Crystal & Space group & Case & Functional & Result & lab value \\
\hline
rock-salt ScSb & Fm-3m, No. 225 & - & DFT-LDA & volume per atom 23.8 Å^3/atom & volume = 25.14 Å³/atom (diffraction) \\
cubic Nb3Ta & Fm-3m, No. 225 & - & PET-OMAD-S (machine-learned potential) & polycrystalline transverse sound velocity 1.386 km/s; elastic Debye temperature θD 180.4 K & - \\
B20 FeSi & - & at 6 GPa & DFT (PBEsol) & frequency of the lowest Γ-point optical mode (negative values denote imaginary frequencies) 218.3 cm^-1; average lattice thermal conductivity at 300 K 27.33 W/m·K; lattice thermal conductivity (κxx + κyy + κzz)/3 at 300 K with one isotope per element 28.02 W/m·K & FeSi (P213) at ambient pressure: thermal conductivity = 10 W/(m K) (298 K) \\
rock-salt NbC & - & +1.6% biaxial strain in the (001) plane, other dimensions held & r2SCAN meta-GGA & density of states within about 0.2 eV of the Fermi energy 0.369 states/eV per atom; mean Fermi speed 8.179 10⁵ m/s; directionally averaged bare plasma frequency 7.475 eV; free-carrier plasma energy in the ab plane 7.464 eV; intraband plasma frequency ωp (E ∥ c) 7.498 eV; direction-averaged resistivity scaling figure of merit (ρ0λ) 7.306 10⁻¹⁶ Ω m² & - \\